## rhombohedral CsGeBr3 [R3m]
HSE06+D3 results
theoretical min. direct gap: 1.40 eV
theoretical band gap including spin-orbit coupling: 1.32 eV
ρ_calc: 4.34 g/cm³
energy relative to competing phases: -27 meV per atom

## NiSb2O6 [P42/mnm]
HSE06 results
theoretical min. direct gap: 2.97 eV
ρ_calc: 6.62 g/cm³
energy relative to competing phases: -171 meV per atom
experiment: NiSb2O6 (tetragonal trirutile, P42/mnm): band gap = 3.2 eV (powder, nanostructure, UV-vis absorption)

## orthorhombic Cd7Zn2(OH)Se2S6Cl [Cmc21]
HSE06+D3 results
theoretical min. direct gap: 1.97 eV
theoretical band gap including spin-orbit coupling: 1.91 eV
ρ_calc: 4.88 g/cm³
energy relative to competing phases: 42 meV per atom

## monoclinic Ag2CdGeTe2Se2 [C2]
r2SCANh results
theoretical min. direct gap: 0.77 eV
ρ_calc: 5.81 g/cm³
energy relative to competing phases: 18 meV per atom

## trigonal LiGaO2 [P-3m1]
HSE06 results
theoretical min. direct gap: 3.00 eV
theoretical band gap including spin-orbit coupling: 2.99 eV
experiment: LiGaO2 (Pna21): band gap = 5.6 eV (powder, optical band gap); LiGaO2 (orthorhombic, Pna21): band gap = 5.6 eV

## rhombohedral Ba5Ca3Te8 [R-3m]
HSE06 results
theoretical min. direct gap: 2.16 eV
theoretical band gap including spin-orbit coupling: 1.87 eV

## orthorhombic AlSb [Pbam]
HSE06 results
theoretical min. direct gap: 1.63 eV
theoretical band gap including spin-orbit coupling: 1.36 eV
experiment: AlSb (F-43m): band gap = 1.6 eV; AlSb (zincblende, F-43m): smallest direct gap = 2.39 eV (at zone centre, extrapolated to 0 K)

## cubic La2Sn2O7 [Fd-3m]
HSE06 results
theoretical min. direct gap: 4.40 eV
theoretical band gap including spin-orbit coupling: 4.38 eV
experiment: optical gap = 3.93 eV (cubic, hydrothermal powder, 13 nm crystallites, from absorption edge, UV-vis diffuse reflectance)

## tetragonal InAs [P42/mnm]
HSE06 results
theoretical min. direct gap: 0.48 eV
theoretical band gap including spin-orbit coupling: 0.36 eV
experiment: InAs (phase not stated): band gap = 0.36 eV (typical value); InAs (zinc blende, F-43m): band gap = 0.36 eV

## trigonal TlScTeO6 [P321]
HSE06 results
theoretical min. direct gap: 3.05 eV
theoretical band gap including spin-orbit coupling: 2.97 eV

## triclinic Sn(IO3)4 [P-1]
HSE06 results
theoretical min. direct gap: 4.39 eV
experiment: band gap = 3.96 eV

## orthorhombic Mg4NiO5 [Ama2]
r2SCAN+U results
theoretical min. direct gap: 3.93 eV

## hexagonal PbS [P-6m2]
HSE06 results
theoretical min. direct gap: 1.00 eV
experiment: PbS (rocksalt, Fm-3m): smallest direct gap = 0.41 eV (300 K)

## CuGePS [Pca21]
HSE06 results
theoretical min. direct gap: 1.57 eV
theoretical band gap including spin-orbit coupling: 1.27 eV

## trigonal Gd4Bi2O9 [P-3m1]
r²SCAN results
theoretical min. direct gap: 1.83 eV

## Cs2CuNbTe4 [C2]
r²SCAN results
theoretical min. direct gap: 1.43 eV
theoretical band gap including spin-orbit coupling: 1.11 eV